* orthorhombic NiCo$_{2}$Sc$_{2}$ in Cmce, No. 64: PBE largest on-site spin moment 0.610 μB
* rhombohedral ZnCdAsBr in R3m, No. 160, using the CdZnAsI cell parameters: PBE+D3(BJ) (remark: without LO-TO splitting) highest-frequency Γ mode without LO–TO splitting 248 cm^-1
* trigonal GaScN$_{2}$ in P3m1, No. 156: PBEsol ε$_{s}$ 12.9
* Ag2In2Sn in Cm: LDA (remark: doubtful: the k-mesh, or the interpolation on it, may be too coarse) DOS within ~0.2 eV of E$_{F}$ 0.348 states/eV per atom
* rock-salt LaSe in Fm$\bar{3}$m, No. 225: SCAN volume 28.3 Å³ per atom; vs observed: volume 27.65 Å³/atom (diffraction)
* rhombohedral TaBiSn$_{2}$O$_{6}$ in R$\bar{3}$, No. 148: GW (G0W0 from PBE) computed direct band gap 2.779 eV
* monoclinic GeSiN$_{2}$O in Cc, No. 9, (001) in-plane biaxial strain of +1.5%: LDA hole effective mass (harmonic mean over directions) 2.981 m_e
* orthorhombic perovskite ZrSrO$_{3}$ in Pnma, No. 62, uniaxial strain ε = -1.5% along [010]: rev-vdW-DF2 volume 14.0 Å³ per atom; vs observed: unstrained ZrSrO3 (Pnma): volume 13.79 Å³/atom (diffraction)
* trigonal Al$_{3}$GaIn$_{2}$N$_{6}$ in P3m1, No. 156: PW91 conduction-band effective mass 0.32 m_e
* MgAl in P2/m: SevenNet-0 (machine-learned potential) volume 19.7 Å³ per atom
* monoclinic PtZrS$_{4}$ in C2/m, No. 12, (100) in-plane biaxial strain of -1.5%: optB88-vdW strain-induced change in total energy 4.257 meV atom⁻¹, average in-plane stress (tensile positive) -2.208 GPa
* Ta2NbN3 in Ima2: MACE-MPA-0 (machine-learned potential) volume 11.4 Å³ per atom
* cubic Rh$_{2}$CuO$_{4}$, uniaxial strain ε = -1.5% along [110]: PBEsol (remark: doubtful) mean lateral strain ε$_{lat}$ 0.605 %
* orthorhombic Ga$_{8}$PAs$_{6}$Sb in Pmm2, No. 25, (001) in-plane biaxial strain of +1%: GFN1-xTB (tight binding) volume 24.7 Å³ per atom
* orthorhombic Zn$_{4}$MgSeTe$_{4}$ in Imm2, No. 44, uniaxial strain ε = +1.2% along [001]: PET-MAD-S 1.6+D3(BJ) (machine-learned potential) volume 27.8 Å³ per atom
* MnZn3 in P4/mmm, -0.8% biaxial strain in the (001) plane: LDA volume 12.6 Å³ per atom; vs observed: unstrained MnZn3 (Pm-3m): volume 14.38 Å³/atom (diffraction)
* trigonal SnSi$_{2}$Ge$_{3}$ in P3m1, No. 156, uniaxial strain ε = -1% along [0001]: SevenNet-l3i5 (machine-learned potential) strain-induced change in total energy 0.655 meV atom⁻¹, stress along the uniaxial loading direction (positive for tension) -0.875 GPa
* monoclinic ZrSi$_{2}$O$_{6}$ in C2, No. 5, uniaxial strain ε = +3.6% along [010]: LDA computed E$_{gap}$ 4.95 eV
* tetragonal GeSiO$_{4}$ in I$\bar{4}$, No. 82: r2SCAN volume 15.3 Å³ per atom
* monoclinic AlBN$_{2}$ in Cm, No. 8, (001) in-plane biaxial strain of -1%: PBE computed direct band gap 2.792 eV
* Cd2Zn6S5Se3 in P3m1, +0.5% biaxial strain in the (11-20) plane: PBE hole effective mass (harmonic mean over directions) 0.390 m_e
* orthorhombic NbTaC$_{2}$ in Imma, No. 74: SevenNet-0 (machine-learned potential) E$_{f}$ -0.59 eV atom⁻¹
* B2 MnPd in Pm-3m, -2% uniaxial strain along [001]: LDA (VWN) DOS within ~0.4 eV of E$_{F}$ 0.614 states/eV per atom, largest on-site spin moment 3.698 μB; vs observed: unstrained MnPd (CuAuI type, P4/mmm): ordered moment 4.4 μB (for Mn, 298 K, neutron diffraction)
* trigonal Ru$_{2}$Ni in P$\bar{3}$m1, No. 164: SevenNet-0 (machine-learned potential) K$_{0}$ 290 GPa
* rock-salt ScN in Fm$\bar{3}$m, No. 225, uniaxial strain ε = -1.2% along [110]: PBEsol (remark: without LO-TO splitting) highest-frequency Γ mode without LO–TO splitting 324 cm^-1; vs observed: ScN (Fm-3m): highest zone-centre phonon 340.7 cm⁻¹ (film, spectroscopic ellipsometry)
* cubic AlNi$_{4}$CuSe$_{8}$ in F$\bar{4}$3m, No. 216: PBE volume 19.2 Å³ per atom
* tetragonal SnInCu in I4mm, No. 107, pressure: 2 GPa: PBE computed E$_{gap}$ 0.00 eV
* monoclinic ZnMnPI in Cm, No. 8, (010) in-plane biaxial strain of +0.75%: BLYP DOS within ~0.4 eV of E$_{F}$ 0.205 states/eV per atom, largest on-site spin moment 4.229 μB
* tetragonal CoMn$_{4}$B$_{2}$P in I4/mcm, No. 140: PBE unit-cell parameter a 5.484 Å, length of lattice vector c 10.43 Å
* rhombohedral SnMg$_{2}$GeO$_{6}$ in R3, No. 146: LDA E$_{f}$ -2.52 eV atom⁻¹
* Ti2Mo2C3 in R3m, +2% biaxial strain in the (0001) plane, other dimensions held: PBE DOS within ~0.2 eV of E$_{F}$ 0.593 states/eV per atom, strain-induced change in total energy 16.45 meV atom⁻¹, average in-plane stress (tensile positive) 10.68 GPa
* hexagonal Pb$_{2}$Ag$_{2}$ZrCa in P$\bar{6}$2m, No. 189, pressure: 4 GPa: PBE relative change in volume ΔV/V$_{0}$ -5.476 %